Computed values

Q: What does HSE06 hybrid DFT give for ilmenite lithium metaniobate?
A: The V/N is 11 Å3/atom.
As measured, it has a volume of 11.26 Å³/atom (diffraction).

Task: estimate the DFT (PBE) result for La$_3$AlO (space group Pm$\bar{3}$m).
Answer: V/N 26 Å3/atom

Task: estimate the DFT (PBE) result for černýite (copper cadmium tin sulphide).
Answer: V/N 22 Å3/atom

Task: estimate the r2SCAN+U result for Li$_2$CoMnO$_4$ (space group P1).
Answer: V/N 9 Å3/atom

Task: estimate the r2SCAN meta-GGA result for Y11Ni6Cd2 (space group Cm).
Answer: V/N 24 Å3/atom

Q: What does r2SCAN+rVV10 give for mercury monochloride (space group Cmcm)?
A: The V/N is 26 Å3/atom.
When HgCl (I4/mmm) is measured, the volume is 27.35 Å³/atom (diffraction).

Task: estimate the DFT (PBE) result for ZrTiO4 (space group I41/amd).
Answer: V/N 13 Å3/atom

Q: What does r2SCAN meta-GGA give for Cs$_2$AuO$_2$I (space group P2$_1$/m)?
A: The V/N is 35 Å3/atom.